DFT results

Compound & Symmetry & Case & experimental value & Functional & Remark & Volume [Å³/atom] \\
\hline
HfTi2Te6 & P-31m & -2% biaxial strain in the (0001) plane & - & HSE06+D3(BJ) & - & 25 \\
SnGe$_{4}$C$_{7}$ & P3m1 & - & - & vdW-DF3-opt1 & - & 12 \\
Hf$_{2}$SiN & P6$_{3}$/mmc & - & - & r2SCAN & - & 15 \\
KHO & P21 & - & KHO (P21/c): volume = 14.04 Å³/atom (diffraction) & PBEsol & doubtful: it relaxed to a cell whose proportions differ from the given one's by over 8% & 13 \\
Ti$_{2}$W$_{5}$Ta & I4/mmm & - & - & SCAN+rVV10 & - & 16 \\
NaRbS & P4/nmm & +0.5% uniaxial strain parallel to [001] & unstrained NaRbS (P4/nmm): volume = 27.78 Å³/atom (diffraction) & LDA & - & 26 \\
Al$_{3}$IrFe$_{2}$ & P4/mmm & - & - & r2SCAN & - & 12 \\
SrSn2 & I41/amd & - & - & r2SCAN & - & 33 \\
Ti3Ir2Pd & P4/mmm & - & - & r2SCAN & - & 15 \\
Pd$_{3}$Pt & P$\bar{6}$m2 & - & - & PBEsol & - & 15 \\
Mo$_{2}$YLaN$_{6}$ & Pm & - & - & PET-OMAD-S (machine-learned potential) & - & 16 \\
Pt$_{3}$Mo & P6$_{3}$/mmc & - & - & MACE-MPA-0 (machine-learned potential) & - & 15 \\
TaP$_{2}$ & P$\bar{1}$ & - & - & PET-OMAD-S (machine-learned potential) & - & 16 \\
Al$_{5}$In & P4/mmm & - & - & PBEsol & - & 18 \\
In$_{2}$ZnTi$_{3}$ & P4/mmm & - & - & HSE12s & - & 18 \\
BeMg$_{3}$Se$_{2}$Te$_{2}$ & R3m & - & - & LDA+U & - & 26 \\
Hg$_{2}$Pb$_{3}$SSe$_{4}$ & R3m & - & - & BEEF-vdW & - & 37 \\
TiOsTe & F-43m & - & - & vdW-DF3-opt1 & - & 19 \\
Ga$_{2}$Mg$_{6}$N & Fm$\bar{3}$m & - & - & HSE06 & - & 18 \\
Cs$_{3}$F$_{2}$Cl & P$\bar{3}$m1 & - & - & r2SCAN & - & 32 \\
AlIrHfMg & F$\bar{4}$3m & - & - & HSE06 & - & 16 \\
V$_{3}$Ta$_{3}$CN$_{2}$ & P3m1 & - & - & PBEsol & - & 12 \\
Ga$_{3}$InP$_{3}$Sb & R3m & +1% (0001) biaxial strain & - & HSE06 & - & 24 \\
Ga$_{3}$ZnLa & I$\bar{4}$m2 & - & - & LDA & - & 19 \\
CsVN2 & Fd-3m & - & - & SevenNet-0 (machine-learned potential) & - & 18 \\
CuLaO$_{2}$ & P6$_{3}$/mmc & -0.5% (0001) biaxial strain & unstrained CuLaO2 (R-3m): volume = 18.10 Å³/atom (diffraction) & TM & - & 18 \\
Ge$_{13}$C & I$\bar{4}$m2 & -1% (001) biaxial strain & - & HSE06 & - & 21 \\
Cu$_{2}$AgSbS$_{4}$ & I$\bar{4}$2m & - & - & B1WC & - & 20 \\
GaInLi$_{2}$Se$_{4}$ & I$\bar{4}$ & at a pressure of 1.5 GPa & - & HSE06 & - & 24 \\
NiCoFe$_{3}$ & Cmcm & - & - & PBEsol & - & 11 \\
rock-salt ZrN & - & -2.4% (111) biaxial strain & unstrained ZrN (Fm-3m): volume = 11.99 Å³/atom (diffraction) & HSE06 & - & 12 \\
SnGe & P$\bar{3}$m1 & +1.6% (0001) biaxial strain & - & PBEsol & - & 29 \\